| compound | symmetry | system | functional | remark | result | measured |
|---|---|---|---|---|---|---|
| Pa2CN | P4/mmm | - | DFT (r2SCAN) | - | theoretical density 12.81 g/cm³; energy relative to the most stable decomposition products 7 meV atom⁻¹; cohesive energy 7.49 eV atom⁻¹; DOS at EF 0.57 per eV per atom | - |
| Ba2YPaO6 | Fm-3m | - | r2SCAN, of the electrons alone, at long wavelengths | - | n_max − n_min 0.000; optical index n 2.010 | - |
| BaZnInP2 | R-3m | - | hybrid DFT (HSE06) | - | calculated energy band gap 1.07 eV | - |
| w-BN | P63mc | - | r2SCAN+D4 | - | calculated energy band gap 5.74 eV | BN (phase not stated): band gap = 6.4 eV (300 K, indirect) |
| PbHfO3 | Ima2 | - | DFT (r2SCAN) | - | r2SCAN high-frequency relative permittivity 5.56 | - |
| Bi4CdSe7 | P-3m1 | - | vdW-DF3-opt2 | - | ferroelectric double-well depth 0.0 meV atom⁻¹; polarization switching barrier 0.0 meV atom⁻¹ | - |
| KNaTe2 | P6_3/mmc | - | r2SCAN+rVV10 | without LO-TO splitting | highest Γ-point phonon frequency 186 cm⁻¹ | - |
| KBaGe6 | P-6m2 | wavelength: 633, thickness: 10 | r2SCAN+rVV10 | - | b* -3; chroma 5; total solar absorptance of a smooth, flat surface 49 %; visible light transmittance of a film 10 nm thick 54 %; width of the photon-energy interval showing hyperbolic behaviour 1.04 eV; difference in reflectivity between polarization directions at a wavelength of 633 nm 51 points | - |
| ZrO2SCl4 | P-1 | - | r2SCAN+rVV10 | - | theoretical density 2.63 g/cm³; energy relative to the most stable decomposition products 53 meV atom⁻¹; cohesive energy 4.25 eV atom⁻¹ | - |
| CaMg3Te4 | R-3m | - | r2SCAN+rVV10 | - | electron effective mass for density of states calculations 2.20 mₑ; m*e along the lightest axis 0.56 mₑ; maximum directional electron effective mass 2.36 mₑ; interband spacing to the next-higher band at the electron band edge 1.12 eV; valence-band DOS effective mass 0.73 mₑ; effective hole mass mh* along the direction of smallest mass 0.23 mₑ | - |
| Sr2GaO3Cl | P4/nmm | - | DFT (r2SCAN) | - | ω_max(Γ) without LO-TO splitting 647 cm⁻¹; frequency ω of the phonon with the highest infrared intensity 303 cm⁻¹; ratio of strongest-line to total infrared intensity (I_max/I_tot) 34 %; integrated molar absorption coefficient of the strongest IR line 1296 km/mol per formula unit; summed intensity of all IR-active modes per unit volume 34.55 km/mol per Å³ | - |
| Cs2SrI4 | I4/mmm | - | r2SCAN+rVV10 | - | average volume per atom 44.4 Å³ per atom | - |
| orthorhombic LaTaO4 | - | - | r2SCAN+rVV10 | without LO-TO splitting | highest Γ-point phonon frequency 830 cm⁻¹ | LaTaO4 (P21/c): highest zone-centre phonon = 832 cm⁻¹ (polycrystal, 97.5% dense, infrared reflectivity fit) |
| Sn3(BO3)F3 | R3 | - | hybrid DFT (HSE06) | - | calculated smallest valence-to-conduction band separation at the same k-point 3.52 eV | - |
| CaZrO3 | R3c | - | hybrid DFT (HSE06) | - | calculated energy band gap 6.07 eV | - |
| BaCu2S2 | I4/mmm | - | r2SCAN+rVV10 | - | average volume per atom 18.8 Å³ per atom | BaCu2S2 (Pnma): volume = 19.67 Å³/atom (diffraction) |
| Bi2TeI | R-3m | - | optB86b-vdW | - | E_form -0.26 eV atom⁻¹ | - |
| Li3IrAl2 | P4/mmm | - | DFT (r2SCAN) | - | average volume per atom 16.1 Å³ per atom | - |
| CaPtCd | P-62m | - | DFT (PBEsol) | - | electron-phonon resistivity at room temperature along the direction of highest conductivity 9.71 μΩ cm; resistivity anisotropy ρ_max/ρ_min 1.35; phonon-limited electrical resistivity at 77 K from the Ziman formula 2.08 μΩ cm; temperature coefficient of the phonon-limited resistivity at room temperature 0.348 % per K; τ_Drude(300 K) 23.2 fs; PBEsol plasma energy 4.45 eV | - |
| Hg2SnSe4 | I-4 | - | r2SCAN+rVV10 | - | mean longitudinal optical phonon energy ħω_LO 15 meV; zero-frequency permittivity ε(0) used in polaron modelling 17.2 | - |
| (NO)(ClF4) | I4cm | - | HSE06+D3 | - | E_form -0.54 eV atom⁻¹ | - |
| WAl12 | Im-3 | - | r2SCAN, from the Fermi surface | - | direction-averaged plasma frequency 3.57 eV | - |
| tetradymite-type Sb2Te2Se | - | temperature: 600 | a constant relaxation time in r2SCAN with spin-orbit coupling | - | Seebeck coefficient S at 600 K and zero doping 68 μV K⁻¹ | - |
| YBi3O6 | Ia-3 | - | hybrid DFT (HSE06) | - | average volume per atom 16.4 Å³ per atom | - |
| Ca5In2Sb6 | Pbam | - | DFT (r2SCAN) | - | theoretical density 4.81 g/cm³; energy relative to the most stable decomposition products -20 meV atom⁻¹; cohesive energy 3.28 eV atom⁻¹ | density = 4.87 g/cm³ (orthorhombic, X-ray density) |
| LaPd5 | P6/mmm | - | isotropic Eliashberg theory in PBEsol | - | isotropic Migdal–Eliashberg critical temperature 1.0 K | - |
| Sn2(PO4)Cl | Ama2 | - | DFT (r2SCAN) | - | magnetic moment per atom 0.00 μB/atom | - |
| DyWB4 | Pbam | - | DFT (r2SCAN) | - | mean linear thermal expansion coefficient at room temperature within the full quasi-harmonic approximation (r2SCAN) 5.2 ppm/K; fraction of the positive contribution to thermal expansion canceled by modes with negative Grüneisen parameters at room temperature (r2SCAN) 0.0 % | - |
| AcNiSn3 | Cmmm | - | DFT (r2SCAN) | - | average volume per atom 25.6 Å³ per atom | - |
| GaOF | Pmn2_1 | - | the Bethe-Salpeter equation (on r2SCAN's bands) | - | lowest singlet exciton binding energy from the Bethe–Salpeter equation 0.403 eV; energy of the first bright exciton relative to the lowest singlet exciton 0.000 meV; total oscillator strength f_tot of the first bright exciton 0.21 per nm³; polarization-maximized oscillator strength of the lowest bright excitonic transition 0.6 per nm³ | - |
| Ta2NbRu | Fm-3m | - | PBEsol with the coupling to phonons | - | Sommerfeld coefficient 6.79 mJ/(mol K²) | - |
| KAgCl2 | P4/mmm | - | hybrid DFT (HSE06) | - | calculated energy band gap 1.55 eV | - |